r²SCAN predicts that Hf2SiB (space group I41md) has a formation energy from the elements of -0.76 eV per atom.

r²SCAN predicts that tetragonal Hf6NiAlSb (space group I4cm) has a formation energy from the elements of -0.39 eV per atom.

r²SCAN predicts that orthorhombic ScCoNi2Be2 (space group Cmmm) has a formation energy from the elements of -0.35 eV per atom.

r2SCAN+rVV10 gives monoclinic Cd3Te2Se (space group Cc) a formation energy from the elements of -0.58 eV per atom.

r²SCAN gives trigonal PbGe2O6 (space group P-31m) a formation energy from the elements of -1.54 eV per atom.

r²SCAN gives trigonal Tb3Zn2Ga (space group P-3m1) a formation energy from the elements of -0.49 eV per atom.

r²SCAN gives Ta2Cr3Ge (space group P63/mmc) a formation energy from the elements of -0.16 eV per atom.

r2SCAN+rVV10 gives LaSBr (space group Pnma) a formation energy from the elements of -2.45 eV per atom.

r²SCAN predicts that alpha-PbO2-type tin(IV) oxide (space group Pbcn) has a formation energy from the elements of -1.85 eV per atom. Experimentally, SnO2 (cassiterite, P42/mnm) has a formation enthalpy of -580.8 kJ/mol, or -2.007 eV/atom (298 K).

r²SCAN predicts that TiCoB3 (space group Cmcm) has a formation energy from the elements of -0.75 eV per atom.

r²SCAN gives orthorhombic LiSi2N3 (space group Cmc21) a formation energy from the elements of -1.32 eV per atom.

r²SCAN predicts that orthorhombic zinc monosulfide (space group Pbam) has a formation energy from the elements of -0.96 eV per atom. Measurements on ZnS (F-43m) find a formation enthalpy of -206.1 kJ/mol.